First-principles data

LDA run on hexagonal close-packed Ta finished: DOS within ~0.2 eV of EF = 1.202 states/eV per atom, ⟨vF⟩ = 5.392 10⁵ m/s
GW (G₀W₀@PBE) run on MgBeO2 [P3m1] finished: computed lowest direct band-gap energy E_dir = 6.994 eV
PET-OMat-S (machine-learned potential) run on AlInZn₃O₆ [R3m], -0.5% (0001) biaxial strain finished: strain energy per atom = 0.443 meV/atom, mean in-plane stress σ∥ (positive = tensile) = -1.225 GPa
MACE-MPA-0 (machine-learned potential) run on FeCrP₂ [P-3m1] finished: Hill-averaged shear modulus GH = 60.73 GPa, modulus of elasticity (Hill average) = 160.2 GPa, second-order elastic constant C11 = 146.4 GPa, second-order elastic constant C12 = 117.5 GPa, second-order elastic constant C13 = 156.5 GPa, second-order elastic constant C33 = 342.9 GPa
r2SCAN run on Sn₂CaSrO₆ [P4/mmm] finished: crystallographic density Dx = 5.784 g/cm3, ⟨dNN⟩ = 2.185 angstrom, lattice parameter a = 4.045 angstrom, c lattice constant = 8.089 angstrom, mean Ca-site bond distance (CN = 12) = 2.844 angstrom
PBEsol run on CoPd3Ni2 [C2/m], -4.5% uniaxial strain along [001], other dimensions held finished: net spin moment = 0.7 Bohr magnetons per atom
r2SCAN run on Ta₃HfSi₄ [Pmmm], under 5 GPa pressure finished: DOS within ~0.2 eV of EF = 0.367 states/eV per atom
PBEsol+D3 run on ZnMgO₂ [R-3m], +1% uniaxial strain parallel to [11-20] finished: lowest zone-center optical phonon frequency (negative if imaginary) = 120.3 cm^-1
PBEsol run on MoWSi₄ [P2], +2% (001) biaxial strain finished: lattice parameter a = 4.672 angstrom, lattice parameter b = 6.726 angstrom, c lattice constant = 7.862 angstrom, crystallographic density Dx = 7.907 g/cm3, ⟨dNN⟩ = 2.593 angstrom, shortest Si–neighbor distance in the first coordination shell = 2.582 angstrom
PET-OMat-S (machine-learned potential) run on Ti2Fe3Ga [P63/mmc] finished: heat of formation = -0.4 eV/atom
PBE run on SnGaLu [Imma] finished: mean atomic volume = 23 Å³ per atom
r2SCAN run on WSe₃ [Pm-3m] finished: mean atomic volume = 30 Å³ per atom
EAM (force field) run on Ni₈PdPtFe₂ [P2/m] (remark: without LO-TO splitting) finished: top zone-centre optical mode = 300 cm^-1
PBE+D3 run on CuLiS [P6₃/mmc], +3% (0001) biaxial strain finished: mean atomic volume = 15 Å³ per atom
Stillinger-Weber (force field) run on Zn2STe [P-4m2], -0.75% biaxial strain in the (110) plane finished: strain energy per atom = 0.864 meV/atom, mean in-plane stress σ∥ (positive = tensile) = -0.781 GPa
r2SCAN run on Mo₂HfN₃ [P-6m2], -2.4% (0001) biaxial strain finished: mean atomic volume = 10 Å³ per atom
PBE run on InGa3Al2N6 [P-4m2] finished: mean atomic volume = 12 Å³ per atom
MEAM (force field) run on Si finished: mean atomic volume = 20 Å³ per atom; vs expt.: volume 20.02 Å³/atom (diffraction)
PBEsol run on MnLa₂N₂Cl₂ [I4/mmm] finished: DOS within ~0.2 eV of EF = 0.336 states/eV per atom, spin polarization near the Fermi level = -80.75 %
PBEsol run on Sr₆CN₂S [P4/mmm] finished: crystallographic density Dx = 4.046 g/cm3, ⟨dNN⟩ = 2.675 angstrom, lattice parameter a = 4.950 angstrom, c lattice constant = 10.01 angstrom, mean S-site bond distance (CN = 12) = 3.643 angstrom
rSCAN run on Al₃Cu [P-3m1] finished: DOS within ~0.2 eV of EF = 0.319 states/eV per atom, ⟨vF⟩ = 10.55 10⁵ m/s
r2SCAN run on MnCrSeTe [P3m1] (remark: doubtful: it includes the strain energy of another functional's geometry) finished: heat of formation = 0.3 eV/atom
PBEsol run on monoclinic Na₂CO₃ finished: mean atomic volume = 11 Å³ per atom; vs expt.: volume 11.39 Å³/atom (110 K, diffraction)
LDA run on NbTa₃O₁₀ [Pm], +1.2% (001) biaxial strain (remark: doubtful) finished: mh* (harmonic average over directions) = 5.513 m0